TaNb in P21/m, no. 11; DFT-r2SCAN (remark: doubtful: it includes the strain energy of another functional's geometry); formation energy from the elements: 0.0 eV atom⁻¹
Zr2InB in P63/mmc, no. 194; DFT-r2SCAN; formation energy from the elements: -0.5 eV atom⁻¹
In2GaAlP4 in Cm, no. 8; PET-OMat-S (machine-learned potential); formation energy from the elements: -0.4 eV atom⁻¹
Rb2AgSbBr6 in Fm-3m, no. 225; DFT-r2SCAN; formation energy from the elements: -1.3 eV atom⁻¹
Sn4S5Se3 in Cm, Cm order with 46% unlike pairs; DFT (LDA); formation energy from the elements: -0.4 eV atom⁻¹
Pb2AsNbO6 in Pmm2; SevenNet-l3i5 (machine-learned potential); formation energy from the elements: -1.6 eV atom⁻¹
Hf3Cr2Ga3 in P63/mcm, no. 193; DFT-PBE; formation energy from the elements: -0.3 eV atom⁻¹
HfZr3N4 in P4/mmm; SevenNet-l3i5 (machine-learned potential); formation energy from the elements: -1.7 eV atom⁻¹
TaW7N8 in Fmm2; DFT-PBEsol; formation energy from the elements: -0.4 eV atom⁻¹
cubic BaZrO3, initially R3m; DFT (LDA); formation energy from the elements: -3.7 eV atom⁻¹ [experimental value: formation enthalpy -1779.5 kJ/mol (298 K)]
AuNi3Sn4 in P2/m; PW91; formation energy from the elements: -0.1 eV atom⁻¹
Sn7GeO8 in Cm, no. 8; rSCAN (remark: doubtful: it includes the strain energy of another functional's geometry); formation energy from the elements: -1.3 eV atom⁻¹
W2Se3Te in P-6m2, no. 187, 15% unlike-species pairs, P3m1 ordering; vdW-DF-C09 (remark: doubtful: it includes the strain energy of another functional's geometry); formation energy from the elements: -0.4 eV atom⁻¹
Zn3Ge3P4Cl4 in Imm2; DFT-PBE; formation energy from the elements: -0.2 eV atom⁻¹
InGaSb2N4 in R3m, no. 160; PET-OMAD-S (machine-learned potential); formation energy from the elements: 0.4 eV atom⁻¹
CdZnTe2 in P3m1, no. 156; PW91 (remark: doubtful: it includes the strain energy of another functional's geometry); formation energy from the elements: -0.4 eV atom⁻¹
SnHfS2Se2 in P2/m, no. 10; PBE+D3(BJ); formation energy from the elements: -0.9 eV atom⁻¹
Bi4Ti3O12 in C2/m; SevenNet-l3i5 (machine-learned potential); formation energy from the elements: -2.1 eV atom⁻¹
ZnSnSeTe in R3m, no. 160; DFT (LDA) (remark: doubtful: it includes the strain energy of another functional's geometry); formation energy from the elements: -0.2 eV atom⁻¹
rhombohedral YOF in R-3m, started as R-3m; SevenNet-l3i5 (machine-learned potential); formation energy from the elements: -3.9 eV atom⁻¹ [experimental value: formation enthalpy -1235 kJ/mol (powder, 298 K, oxide melt drop solution calorimetry)]
Heusler LiAg2Sn in Fm-3m; PET-MAD-S 1.6 (machine-learned potential); formation energy from the elements: -0.2 eV atom⁻¹
α-quartz SiO2 in P3121; MS2 (remark: doubtful: it includes the strain energy of another functional's geometry); formation energy from the elements: -2.7 eV atom⁻¹ [experimental value: formation enthalpy -910.94 kJ/mol, or -3.1471 eV/atom (alpha, 298 K)]
Li3NbS4 in P-43m; MACE-MPA-0 (machine-learned potential); formation energy from the elements: -1.2 eV atom⁻¹
CsSrGa4H4 in P2/m; DFT-PBEsol; formation energy from the elements: -0.3 eV atom⁻¹